Calculated properties

When A15 vanadium-gallium is calculated with SevenNet-0 (machine-learned potential), the volume per atom is 13.7 Å³ per atom. We ran GGA-PBEsol on cadmium zinc telluride (CdZnTe₂) (No. 160) (under 1 GPa pressure) and found that its volume per atom is 30.1 Å³ per atom. Experiment gives unstrained Mg17La2 (P63/mmc) a volume of 25.05 Å³/atom (diffraction). We ran PET-MAD-S 1.6 (machine-learned potential) on the Mg-La compound Mg₁₇La₂ (No. 194) (-3% equibiaxial strain in (112̄0)) and found that its volume per atom is 23.5 Å³ per atom. Measurements on unstrained ThGeO4 (I41/amd) find a volume of 14.24 Å³/atom (diffraction). We ran r²SCAN on scheelite thorium germanate (+0.75% equibiaxial strain in (001)) and found that its volume per atom is 12.9 Å³ per atom. In the lab, CdF2 (Fm-3m) shows a volume of 13.03 Å³/atom (diffraction). We ran revTPSS on cubic cadmium fluoride and found that its volume per atom is 13.3 Å³ per atom. When Cd₂SSe (No. 8) is calculated with revPBE+D3(BJ), the volume per atom is 26.8 Å³ per atom. As measured, NaMgF3 (Pnma) has a volume of 11.25 Å³/atom (250 K, diffraction). When sodium magnesium fluoride (NaMgF₃) (No. 221) is calculated with r²SCAN, the volume per atom is 11.7 Å³ per atom. When tin disulfide (SnS₂) (No. 227) is calculated with DFT-LDA, the volume per atom is 22.3 Å³ per atom. We ran GGA-PBEsol on copper indium gallium oxide (Cu₂InGaO₄) (No. 164) (-2.4% equibiaxial strain in (0001)) and found that its volume per atom is 11.9 Å³ per atom. When manganese disulfide (MnS₂) (No. 205) is calculated with MACE-MPA-0 (machine-learned potential), the volume per atom is 13.7 Å³ per atom. When scandium indium aluminum nitride (Sc₂InAlN₄) (No. 8) (under 10 GPa pressure) is calculated with PET-OMat-S (machine-learned potential), the volume per atom is 10.6 Å³ per atom. When Pb₂SSe (No. 166) is calculated with GGA-PBE, the volume per atom is 28.4 Å³ per atom. When lead strontium niobium oxide (PbSrNb₂O₆) (No. 123) (-1.2% equibiaxial strain in (001)) is calculated with GGA-PBE, the volume per atom is 13.3 Å³ per atom. When the Ga-Li compound Ga₃Li (No. 221) (-2.4% equibiaxial strain in (111)) is calculated with DFT-LDA, the volume per atom is 15.1 Å³ per atom. In the lab, LaZn (Pm-3m) shows a volume of 26.37 Å³/atom (diffraction). When LaZn (Pm-3m) is calculated with RPBE, the volume per atom is 27.8 Å³ per atom. In the lab, HfSiO4 (I41/amd) at ambient pressure shows a volume of 10.73 Å³/atom (diffraction). When hafnium silicate (HfSiO₄) (No. 65) (under 6 GPa pressure) is calculated with PW91, the volume per atom is 10.1 Å³ per atom. When silver lithium oxide (AgLiO) (No. 67) is calculated with SevenNet-0 (machine-learned potential), the volume per atom is 15.4 Å³ per atom. We ran GFN1-xTB (tight binding) on indium gallium aluminum phosphide (In₂GaAl₂P₅) (No. 8) and found that its volume per atom is 23.3 Å³ per atom. We ran r²SCAN on Mn₂NF (No. 166) (remark: not the ground state; doubtful) and found that its volume per atom is 11.9 Å³ per atom. When the Zr-Pt-Ni compound Zr₂PtNi (No. 123) is calculated with GGA-PBE, the volume per atom is 17.8 Å³ per atom. Experiment gives PbTe (Fm-3m) a volume of 33.61 Å³/atom (298 K, diffraction). We ran PET-OMat-S (machine-learned potential) on altaite (lead telluride) and found that its volume per atom is 35.5 Å³ per atom. We ran vdW-DF-cx on GeSiO₄ (No. 5) (under 4 GPa pressure) and found that its volume per atom is 13.1 Å³ per atom. We ran GFN1-xTB (tight binding) on WMoS₃Se (No. 156) (+1.6% equibiaxial strain in (0001)) and found that its volume per atom is 18.2 Å³ per atom. We ran GGA-PBEsol on niobium molybdenum oxide (Nb₃MoO₆) (No. 146) and found that its volume per atom is 11.1 Å³ per atom. We ran MACE-MPA-0 (machine-learned potential) on TlGaSeTe (No. 99) and found that its volume per atom is 26.7 Å³ per atom. We ran PET-OMat-S (machine-learned potential) on CoPt4Ni3 (P4mm) and found that its volume per atom is 13.4 Å³ per atom. Experiment gives Gd2O3 (Ia-3) a volume of 15.70 Å³/atom (diffraction). We ran GGA-PBEsol on gadolinium oxide (Gd₂O₃) (No. 115) and found that its volume per atom is 15.9 Å³ per atom. When perovskite Ti₃AlC (under 2 GPa pressure) is calculated with SevenNet-0 (machine-learned potential), the volume per atom is 14.4 Å³ per atom. We ran r²SCAN+rVV10 on silver tantalum niobium oxide (Ag₂TaNbO₆) (No. 148) and found that its volume per atom is 12.0 Å³ per atom. When Y3Sc2InN6 (P2/m) (-1.5% uniaxial strain along [100]) is calculated with GGA-PBE, the volume per atom is 13.4 Å³ per atom. When strontium aluminum titanium oxide (SrAl₂TiO₆) (No. 155) (under 5 GPa pressure) is calculated with r²SCAN, the volume per atom is 9.8 Å³ per atom. We ran GGA-PBEsol on potassium lanthanum titanium oxide (KLaTi₂O₆) (No. 123) and found that its volume per atom is 11.8 Å³ per atom.